{"compound": "monoclinic Y2GeSiO7", "space_group": "Cm", "method": "DFT (PBE)", "volume [Å³ per atom]": 13.9}
{"compound": "trigonal MnRuCo2Pb2", "space_group": "P-3m1", "system": "+0.75% uniaxial strain along [1-100]", "method": "PET-OMat-S (machine-learned potential)", "ΔE vs. the undeformed cell [meV per atom]": 0.348, "stress along the uniaxial loading direction (positive for tension) [GPa]": 0.925}
{"compound": "rhombohedral ordered Ta0.8Nb0.2C", "space_group": "R-3m", "system": "+1% biaxial strain in the (0001) plane", "method": "optB88-vdW", "electronic DOS in a window of about ±0.2 eV centered on the Fermi energy [states/eV per atom]": 0.351}
{"compound": "monoclinic TiWO5", "space_group": "Pm", "method": "DFT (PBEsol)", "volume [Å³ per atom]": 11.9}
{"compound": "rhombohedral InB2N3", "space_group": "R32", "method": "r2SCAN+D3(BJ)", "crystallographic density D_x [g/cc]": 3.528, "average nearest-neighbor distance [angstrom]": 1.564, "lattice parameter a [angstrom]": 4.425, "⟨d_NN⟩ (In site, 3-fold coordination) [angstrom]": 2.145}
{"compound": "NbSnSe4", "system": "sheet, on the lattice of VSnSe4", "method": "DFT (PBE)", "remark": "doubtful", "electronic DOS in a window of about ±0.2 eV centered on the Fermi energy [states/eV per atom]": 0.381}
{"compound": "BiSbBr6", "system": "sheet", "method": "hybrid DFT (HSE06)", "calculated minimum direct band gap [eV]": 3.403}
{"compound": "cubic PtCd2", "space_group": "Fm-3m", "method": "DFT (PBEsol)", "K_0 [GPa]": 99}
{"compound": "fluorite-type ScH2", "method": "DFT (PBEsol)", "θ_D^el [K]": 775.4}
{"compound": "rhombohedral Li8GeO6", "space_group": "R-3", "method": "DFT (PBEsol)", "volume [Å³ per atom]": 8.0, "experiment": "Li8GeO6 (P63cm): volume 9.37 Å³/atom (diffraction)"}
{"compound": "SrAl2TiO6", "space_group": "P4/mmm", "system": "on the lattice of SrAl2HfO6", "method": "MACE-MPA-0 (machine-learned potential)", "isotropic shear modulus μ (Hill approximation) [GPa]": 97.48, "VRH-averaged elastic modulus E [GPa]": 245.6, "C11 [GPa]": 308.4, "C12 [GPa]": 127.9, "C13 [GPa]": 88.41, "C33 [GPa]": 309.7}
{"compound": "trigonal TiSnS3Se", "space_group": "P3m1", "system": "+2.4% biaxial strain in the (0001) plane, other dimensions held", "method": "PBE+D3(BJ)", "ΔE vs. the undeformed cell [meV per atom]": 10.68, "mean in-plane stress σ_∥ (positive = tensile) [GPa]": 3.255}
{"compound": "monoclinic MgZn2O3", "space_group": "Cm", "system": "Cm order with 44% unlike pairs", "method": "DFT (PBEsol)", "total energy minus that of the Cm configuration in which 50% of pairs are unlike [meV per atom]": 0.660}
{"compound": "6H-SiC", "system": "+1.2% biaxial strain in the (11-20) plane", "method": "EDIP (force field)", "ΔE vs. the undeformed cell [meV per atom]": 4.492, "mean in-plane stress σ_∥ (positive = tensile) [GPa]": 5.729}
{"compound": "monoclinic ordered GeS0.25Se0.75", "space_group": "Pm", "system": "+2% biaxial strain in the (001) plane", "method": "rev-vdW-DF2", "volume [Å³ per atom]": 23.7}
{"compound": "CdMnS2", "space_group": "P3m1", "method": "DFT (PBE)", "remark": "not the ground state", "largest local spin magnetic moment μ_spin [Bohr magnetons]": 4.332}